Within r²SCAN, ZnBe3Te4 in R3m is found to have a mean atomic volume of 24 Å^3/atom. Co2Pt in Pnma was studied in r²SCAN, where its mean atomic volume equals 13 Å^3/atom. Experimentally, GaS (P63/mmc) has a volume of 21.57 Å³/atom (diffraction). Within rev-vdW-DF2, beta-GaS in P63/mmc is found to have a mean atomic volume of 22 Å^3/atom. Within r²SCAN, cubic Al5Te4Se4 in #216 is found to have a mean atomic volume of 26 Å^3/atom. As measured, TiCo3 (Pm-3m) has a volume of 11.38 Å³/atom (diffraction). L12 TiCo3 in #221 was studied in r²SCAN, where its mean atomic volume equals 12 Å^3/atom. monoclinic Mg2Si2As3P in #5 was studied in HSE06, where its mean atomic volume equals 23 Å^3/atom. monoclinic calcium gallogermanate in #5 was studied in HSE06, where its mean atomic volume equals 12 Å^3/atom. Within r²SCAN, Ce2Ni3ZnSi4 in P-4m2 is found to have a mean atomic volume of 16 Å^3/atom.